Calculated properties

Formula  Space group  System  measured  Theory  Remark  top zone-centre optical mode [cm⁻¹]
monoclinic InAlTe$_{3}$  P2$_{1}$/m  with the lattice vectors of BiAlTe$_{3}$  -  PET-OMAD-S+D3(BJ) (machine-learned potential)  without LO-TO splitting  367
Ba1 Co1 Cu2 O4  P4/mmm, tetragonal  in the unit cell of SrCoCu2O4  -  CHGNet 0.3.0 (machine-learned potential)  without LO-TO splitting  563
rhombohedral FeCo$_{4}$  R$\bar{3}$m  -  -  DFT (r2SCAN)  without LO-TO splitting  309
cubic Ca$_{3}$GaO  Pm$\bar{3}$m  (001)-plane biaxial strain: +1.6%, cell clamped out of plane  -  DFT (PBEsol)  without LO-TO splitting  297
monoclinic NaHF  C2/m  -  -  DFT (r2SCAN)  without LO-TO splitting  4322
trigonal NaRhS$_{2}$  P$\bar{3}$m1  uniaxial strain ε = -1% along [11$\bar{2}$0]  -  DFT (PBEsol)  without LO-TO splitting  332
HgZn2Se3  C2  -  -  Stillinger-Weber (force field)  without LO-TO splitting  276
orthorhombic Ag$_{2}$HfSe$_{3}$  Imm2  -  -  DFT (PBEsol)  without LO-TO splitting  249
triclinic Sn$_{3}$As$_{2}$SeS$_{5}$  P1  -  -  DFT (PBEsol)  without LO-TO splitting  344
Al5P2As2Bi  R3m  -  -  DFT (PBEsol)  without LO-TO splitting  427
Te2Se  R3m  -  -  r2SCAN+D3(BJ)  without LO-TO splitting  204
monoclinic GeTiO$_{4}$  Cc  biaxial ε$_{∥}$ = +2%, (100) plane  -  DFT (r2SCAN)  doubtful: the cells may differ in a second way, such as a distortion that only some of them made, so their differences needn't come from the stated change; without LO-TO splitting  1020
orthorhombic Ni$_{3}$S  Cmcm  biaxial ε$_{∥}$ = +1.5%, (001) plane  -  PET-OMat-S (machine-learned potential)  without LO-TO splitting  413
tetragonal Mg$_{5}$SeTe$_{4}$  I$\bar{4}$m2  -  -  MACE-MPA-0 (machine-learned potential)  without LO-TO splitting  268
Ge2Zn3O5  Cm  -  -  DFT (r2SCAN)  without LO-TO splitting  673
cubic PdAu$_{2}$In  Fm$\bar{3}$m  -  -  PET-OMAD-S (machine-learned potential)  without LO-TO splitting  150
rhombohedral sodium lutetium sulfide (NaLuS$_{2}$)  R$\bar{3}$m  biaxial ε$_{∥}$ = -1.5%, (0001) plane  -  DFT (PBEsol)  without LO-TO splitting  291
tetragonal HfZrSn$_{2}$As$_{2}$  P4mm  -  -  SevenNet-l3i5 (machine-learned potential)  without LO-TO splitting  197
rhombohedral AuRhS$_{2}$  R$\bar{3}$m  -  -  MACE-MPA-0 (machine-learned potential)  without LO-TO splitting  393
La3CoSb  Pm-3m  -  -  DFT (r2SCAN)  doubtful; without LO-TO splitting  129
NiCr  Pmma  -  -  DFT (PBEsol)  without LO-TO splitting  300
monoclinic LuMoO$_{4}$I  C2/m  -  -  DFT (r2SCAN)  without LO-TO splitting  949
trigonal LiTlGeF$_{6}$  P312  -  -  DFT (r2SCAN)  without LO-TO splitting  608
MgPdInSn  P3m1  -  -  PET-MAD-S 1.6 (machine-learned potential)  without LO-TO splitting  226
cubic TiNiCuAl  F$\bar{4}$3m  biaxial ε$_{∥}$ = -0.5%, (001) plane  -  DFT (r2SCAN)  without LO-TO splitting  321
β-beryllium oxide  -  biaxial ε$_{∥}$ = +2.4%, (100) plane  unstrained BeO (bromellite, P63mc): highest zone-centre phonon = 1097 cm⁻¹ (Raman)  DFT (r2SCAN)  without LO-TO splitting  955
monoclinic Sr$_{2}$As$_{2}$O$_{2}$S$_{3}$  C2/m  -  -  MACE-MPA-0 (machine-learned potential)  without LO-TO splitting  703
cubic platinum diantimonide (PtSb$_{2}$)  Fm$\bar{3}$m  -  PtSb2 (Pa-3): highest zone-centre phonon = 202 cm⁻¹ (single crystal, 295 K, far-infrared reflectivity)  DFT (PBEsol)  without LO-TO splitting  138
rhombohedral Cd$_{2}$Mg$_{3}$S$_{2}$Te$_{3}$  R3m  (0001)-plane biaxial strain: +2%, cell clamped out of plane  -  DFT (PBEsol)  without LO-TO splitting  292
trigonal SrGdZn$_{2}$Ga$_{2}$  P$\bar{3}$m1  -  -  DFT (PBEsol)  without LO-TO splitting  205
HfMoS2Te2  P-3m1  -  -  rVV10  without LO-TO splitting  279
orthorhombic In$_{2}$Al$_{2}$NP$_{3}$  Amm2  biaxial ε$_{∥}$ = -1.5%, (001) plane  -  MACE-MPA-0+D3(BJ) (machine-learned potential)  without LO-TO splitting  582